Calculated properties

Q: What does r²SCAN+rVV10 give for monoclinic Pu₂SrNaTe₄ [P2/m, monoclinic]?
A: The volume per atom is 34 A^3/atom.

Q: What does r²SCAN+U give for Rb4LaNp3O12 [C2/m]?
A: The volume per atom is 17 A^3/atom.

Task: estimate the DFT (r2SCAN) result for orthorhombic ScY₂Ge₂ [Immm, orthorhombic].
Answer: volume per atom 23 A^3/atom

Q: What does DFT (r2SCAN) give for PtCu5Al6 [Immm]?
A: The volume per atom is 13 A^3/atom.

Q: What does r²SCAN+rVV10 give for orthorhombic AmAuBaSe₃ [Cmcm, orthorhombic]?
A: The volume per atom is 27 A^3/atom.

Q: What does r²SCAN+U give for cubic NpCeRb₂O₆ [Fm3̄m, cubic]?
A: The volume per atom is 16 A^3/atom.

Q: What does r²SCAN+rVV10 give for BiInTe3 [P21/m]?
A: The volume per atom is 39 A^3/atom.

Q: What does DFT (r2SCAN) give for triclinic Y₄La₇Ca [P1̄, triclinic]?
A: The volume per atom is 37 A^3/atom.

Task: estimate the DFT (r2SCAN) result for tetragonal Ir₂CrTa [P4/mmm, tetragonal].
Answer: volume per atom 15 A^3/atom

Task: estimate the r²SCAN+U result for low-temperature tetragonal NiPr₂O₄.
Answer: volume per atom 13 A^3/atom
Experiment gives NiPr2O4 (P42/ncm) a volume of 13.10 Å³/atom (diffraction).

Task: estimate the DFT (r2SCAN) result for orthorhombic ordered Ba₀.₃₇₅Sr₀.₅Ca₀.₁₂₅ [Immm, orthorhombic].
Answer: volume per atom 59 A^3/atom

Q: What does DFT (r2SCAN) give for monoclinic In₄Zn₂La₃ [C2/m, monoclinic]?
A: The volume per atom is 27 A^3/atom.

Q: What does r²SCAN+U give for monoclinic NiZn₂SbO₆ [P2₁/m, monoclinic]?
A: The volume per atom is 10 A^3/atom.

Q: What does DFT (r2SCAN) give for trigonal Pu₂H₃Cl [P3̄m1, trigonal]?
A: The volume per atom is 15 A^3/atom.

Q: What does DFT (r2SCAN) give for monoclinic Pt₇Mg₃ [C2/m, monoclinic]?
A: The volume per atom is 15 A^3/atom.

Task: estimate the r²SCAN+rVV10 result for rhombohedral NaCmTe₂ [R3̄m, rhombohedral].
Answer: volume per atom 32 A^3/atom

Q: What does DFT (r2SCAN) give for Sr3Pd4Sn4 [Immm]?
A: The volume per atom is 26 A^3/atom.

Task: estimate the DFT (r2SCAN) result for triclinic Ta₃Y₇O₁₈ [P1̄, triclinic].
Answer: volume per atom 13 A^3/atom

Task: estimate the r²SCAN+rVV10 result for orthorhombic C₅H₆NO₃P [Pna2₁, orthorhombic].
Answer: volume per atom 10 A^3/atom
Experimentally, it has a volume of 10.07 Å³/atom (295 K, diffraction).

Q: What does DFT (r2SCAN) give for orthorhombic GaAgY₂ [Amm2, orthorhombic]?
A: The volume per atom is 24 A^3/atom.

Q: What does r²SCAN+rVV10 give for CaYAgTe2S [Cmcm]?
A: The volume per atom is 26 A^3/atom.

Q: What does DFT (r2SCAN) give for hexagonal AlCuMn₄C₂ [P6̄m2, hexagonal]?
A: The volume per atom is 11 A^3/atom.

Q: What does DFT (r2SCAN) give for NbFe2B [Cmcm]?
A: The volume per atom is 11 A^3/atom.

Task: estimate the r²SCAN+U+rVV10 result for monoclinic TiRbCs₂Cl₆ [C2/m, monoclinic].
Answer: volume per atom 32 A^3/atom